{"compound": "ZrRuSi2", "space_group": "R-3m, rhombohedral", "system": "on the lattice of ZrCoSi2", "method": "DFT-HSE06", "calculated band gap [eV]": 0.0}
{"compound": "Zr5W", "space_group": "C2/m, monoclinic", "method": "OFR2", "calculated band gap [eV]": 0.0}
{"compound": "Hg7S2Se3Te2", "space_group": "R3m, rhombohedral", "method": "DFT-HSE06", "calculated band gap [eV]": 0.0}
{"compound": "LaCu2BiO2Se2", "space_group": "P4mm, tetragonal", "system": "+1% biaxial strain in the (100) plane", "method": "DFT-PBEsol", "calculated band gap [eV]": 0.2}
{"compound": "nitrogen", "space_group": "P63/mmc, hexagonal", "method": "AK13", "calculated band gap [eV]": 8.1, "measured": "N2 (Pa-3): optical gap = 8.5 eV (film, 6 K, VUV absorption)"}
{"compound": "Li2CuP", "space_group": "F-43m, cubic", "system": "on the lattice of Li2CuAs", "method": "DFT-r2SCAN", "remark": "doubtful: two programs disagree under PBEsol", "calculated band gap [eV]": 1.3}
{"compound": "Ge2S2SeTe", "space_group": "P3m1, trigonal", "system": "on the lattice of Sn2S2SeTe", "method": "DFT-PBEsol", "calculated band gap [eV]": 0.0}
{"compound": "LaSb2O4I", "space_group": "P4/mmm, tetragonal", "method": "SCAN", "calculated band gap [eV]": 0.9}